At the optB86b-vdW level, zabuyelite (Li2CO3) (C2/c) shows a calculated band gap of 5.08 eV. Measurements on it find an optical gap of 7.5 eV (roughly, between 7.1 and 7.6 eV by the onset's assumed shape, at 295 K, by reflection electron energy loss spectroscopy).

According to HSE06, corrected for spin-orbit coupling, KV2O4(IO3)3 (Ima2, No. 46) has a calculated band gap of 2.93 eV.

At the vdW-DF-cx level, LuFe2O4 (R-3m, No. 166) shows a calculated band gap of 0.00 eV. Measurements on it find a band gap of 0.5 eV (optical spectroscopy).

At the r2SCAN, corrected for spin-orbit coupling level, LiYbW2O8 (P2/c, No. 13) shows a calculated band gap of 0.77 eV.

According to HSE06+D3, SmBiW2O9 (Pnma, No. 62) (remark: 4f levels left out) has a calculated band gap of 4.33 eV.

According to r2SCAN0, orthorhombic CuGeO3 has a calculated band gap of 5.33 eV. In experiments on it, the optical gap is 3.5 eV (roughly, at an unstated temperature, from the absorption edge).

At the vdW-DF3-opt2 level, MoSi2-type OsAl2 shows a calculated band gap of 0.28 eV.

According to PBE+D3, BaLa2In2S7 (Pbam, No. 55) has a calculated band gap of 1.25 eV.